First-principles data

r2SCAN+U+rVV10 predicts that SrFeScO4 [P-1] has an energy of formation of -2.9 eV per atom. DFT (PBEsol) predicts that TlTi5Te3 [Cm, #8] has a computed band gap of 0.0 eV. r2SCAN+D4 predicts that NSe2Br3 [P21/m, #11] has a volume of 28 Å³ per atom. a learned potential, which relaxed it where DFT didn't gives BeB2O4 [R3c, #161] a volume, as a learned potential alone relaxes it of 9.35 Å³ per atom, a formation energy, as a learned potential alone relaxes it of -2.765 eV per atom and an energy above rivals, as a learned potential alone relaxes it of 65 meV per atom. r2SCAN+U predicts that Ca2Fe7O11 [C2/m, #12] has an energy of formation of -2.0 eV per atom. In experiments on TlPbI3 (Cmcm), the band gap is 2.23 eV (powder, 295 K, diffuse reflectance). hybrid DFT (HSE06) predicts that TlPbI3 [Cmcm] has a computed band gap of 2.8 eV. r2SCAN+rVV10 gives RbTl4Cl5 [P21, #4] a net moment of 0.0 μB per atom. hybrid DFT (HSE06) predicts that TlAgI2 [I4/mcm, #140] has a net moment of 0.0 μB per atom. r2SCAN+rVV10 predicts that MoI3 [P63/mcm, #193] has a largest atomic moment of 2.12 μB, a magnetisation of 0.00 T and a lead of parallel spins over the best other order of -178.5 meV per magnetic atom. DFT (PBE) gives Mn6Pd6Ge5 [P-62m, #189] a net moment of 1.3 μB per atom. DFT (r2SCAN) gives NaCu(SO4)F [C2/c, #15] a specific energy as a cathode for Na of 652 Wh/kg. r2SCAN+rVV10 gives GdTi3Te6 [R-3] a net moment of 1.0 μB per atom.